Formula, Symmetry, Case, Method, Calculated band gap [eV], lab value
tetragonal V4CuZn, #123, -, HSE06, 0.00, -
trigonal Sb2AlP2As, #164, -, SG4, 0.00, -
cubic CsRbHgTe, #216, -, HSE06, 2.54, -
orthorhombic Ga5PSb4, #44, same cell size and shape as In5PSb4, MS-PBEl, 0.00, -
cubic ScZn4Al, #216, -, HSE06, 0.00, -
monoclinic Ba2CdCaSe4, #10, same cell size and shape as Ba2SrCaSe4, AM05, 1.21, -
cubic Al2LaCu, #216, -, WC, 0.00, -
rhombohedral YCuSeTe, #166, -, HSE06, 1.72, -
trigonal In2PAs, #156, -, HSE06, 0.84, -
rhombohedral Cd2Zn5O7, #160, -, PBEsol0+SOC, 1.64, -
wurtzite GaP, #186, at p = 2 GPa, evGW0@PBEsol, 2.25, "GaP (P63mc): band gap = 2.19 eV (nanostructure, film, 10 K, photoluminescence excitation)"
PtNi2Ge4, R-3m, -, LDA, 0.00, -
tetragonal Mg5S4Te, #119, (001)-plane biaxial strain: +2.25%, HSE06, 2.73, -
cubic GeF4, #217, at p = 2 GPa, DD-RSH-CAM, 13.26, -
triclinic Hf2Te2Se5S3, #1, -, HSE06+D3(BJ), 1.16, -
orthorhombic Mg2ZnCdPt2O8, #44, [010] axis strained uniaxially by +1%, mBJ, 2.34, -